Simulation summary

compound  space group  system  experiment  functional  remark  result
theta-aluminum oxide  C2/m  -2% biaxial strain in the (001) plane  unstrained Al2O3 (θ, C2/m): band gap = 7.4 eV  HSE06@PBE  -  computed band-gap energy 6.51 eV
trigonal GaYN$_{2}$  P3m1  -  -  DFT (PBEsol)  -  volume per atom 14.6 Å^3/atom
Zn2SSe  P3m1  at 3 GPa  -  DFT (PBE)  without LO-TO splitting  highest Γ-point phonon frequency 333 cm⁻¹
tetragonal Cd$_{5}$Se$_{2}$Te$_{3}$  I$\bar{4}$m2  at 4 GPa  -  r2SCAN+rVV10  -  m$_{e}$* 0.10 m₀
RhCoCuNi  Cm  -  -  DFT (PBE)  -  near-Fermi-level density of states (DOS, window half-width ≈ 0.4 eV) 1.289 states/eV per atom; degree of spin polarisation around E$_{F}$ -48.58 %; largest local spin magnetic moment μ$_{spin}$ 1.916 Bohr magnetons; total energy with respect to the Pmm2 configuration with 50% unlike-atom pairs -17.28 meV/atom
orthorhombic SnGeSi$_{2}$O$_{8}$  Pmmm  +1% uniaxial strain along [010]  -  SCAN  -  computed E$_{g}$ (direct) 2.887 eV
orthorhombic Cd$_{4}$PTe$_{2}$Br  Pmm2  +0.8% uniaxial strain along [100]  -  DFT (PBE)  doubtful: the gap is so narrow that the bands may be inverted  m$_{e}$* 0.07 m₀
orthorhombic rubidium hydroxide  Cmcm  +4.5% shear strain between [010] and [001]  -  DFT (PBE)  -  computed band-gap energy 2.87 eV
InN  P63/mmc  -  InN (P63mc): volume = 15.39 Å³/atom (diffraction)  DFT (PBE)  -  volume per atom 13.5 Å^3/atom
TaNb3As2P2  Cm  -2% biaxial strain in the (001) plane  -  r2SCAN meta-GGA  -  maximum first-shell Ta–neighbour separation r$_{max}$ 2.593 Å; lattice strain Δd/d$_{0}$ of the (001) planes 1.754 %
cubic AlNi$_{2}$Ag  F$\bar{4}$3m  at 6 GPa  -  DFT (PBEsol)  -  volume per atom 12.3 Å^3/atom
SnGeSe$_{2}$  -  2D form, +3.6% biaxial strain in its plane  -  rev-vdW-DF2  doubtful  maximum first-shell Sn–neighbour separation r$_{max}$ 2.813 Å